DFT results

compound & space group & system & functional & atomic volume [Å3/atom] & expt. \\
\hline
TlIn3S5 & C2/m & - & r2SCAN meta-GGA & 24.3 & volume 23.56 Å³/atom (diffraction) \\
BiO3Ra & R3, #146 & - & r2SCAN meta-GGA & 19.0 & - \\
TiSnO4 & P21/c & - & r²SCAN+rVV10 & 11.2 & - \\
FNW & P3, #143 & - & r2SCAN meta-GGA & 11.9 & - \\
ZrRu2O5 & Pmn21 & - & r2SCAN meta-GGA & 11.7 & - \\
Fe3SiV4 & Fmm2, #42 & - & r2SCAN meta-GGA & 12.4 & - \\
Fe7Ge & Im-3m & - & r²SCAN+rVV10 & 11.8 & - \\
CaNi2O3(O2) & Pmmn & - & HSE06 hybrid DFT & 12.8 & - \\
IrO6Pt2 & Pnnm, #58 & - & r2SCAN meta-GGA & 10.7 & - \\
Zn3TeO6 & C2/c & - & r2SCAN meta-GGA & 11.3 & volume 11.32 Å³/atom (293 K, diffraction) \\
CoCrIrPdPtZn3 & P4mm, #99 & - & r2SCAN meta-GGA & 13.5 & - \\
CoGe2Ni2 & Pnma, #62 & - & r2SCAN meta-GGA & 12.4 & - \\
In2SbTe2 & R-3m, #166 & - & r²SCAN+rVV10 & 35.5 & - \\
Bi2CrS4 & P21/m, #11 & - & r²SCAN+rVV10 & 22.7 & - \\
Mn3CoP3 & Cmcm & - & r²SCAN+rVV10 & 13.1 & - \\
SrF2 & Pnma & - & r2SCAN meta-GGA & 14.7 & SrF2 (Fm-3m): volume 15.54 Å³/atom (diffraction) \\
Ag2O2Te & Pc, #7 & - & r²SCAN+rVV10 & 16.3 & - \\
Ba2O18Sr4V3W3 & R-3, #148 & - & r²SCANh & 12.9 & - \\
F2Ru3S5 & P21/c, #14 & - & r²SCAN+rVV10 & 14.7 & - \\
Cu2O3 & Fdd2 & - & r²SCAN+rVV10 & 9.6 & - \\
CoMnN2Sr & Pmmn, #59 & - & r2SCAN meta-GGA & 13.0 & - \\
C3Nb2Ta & P63/mmc, #194 & no spin & r2SCAN meta-GGA & 11.2 & - \\
Fe3GaRh4 & P42/mmc, #131 & - & r2SCAN meta-GGA & 13.4 & - \\
Au3AlO4 & Cccm & - & r2SCAN meta-GGA & 14.7 & - \\
Cr2Mn6Nb3Zr & Cm, #8 & - & r2SCAN meta-GGA & 15.1 & - \\
In18As15S4 & R3 & - & r²SCAN+rVV10 & 28.3 & - \\
Bi2SiTa3 & Cm, #8 & - & r²SCAN+rVV10 & 23.1 & - \\
HoMnFeCP & C2/m & - & r2SCAN meta-GGA & 13.2 & - \\
CaNF & C2 & - & r2SCAN meta-GGA & 13.2 & - \\
Sc4MoB4O3 & P-3m1 & - & r2SCAN meta-GGA & 10.1 & - \\
O7Zr3 & Pc, #7 & - & r²SCAN+rVV10 & 12.0 & - \\
Al2MnS5V & P2/m, #10 & - & r2SCAN meta-GGA & 19.8 & - \\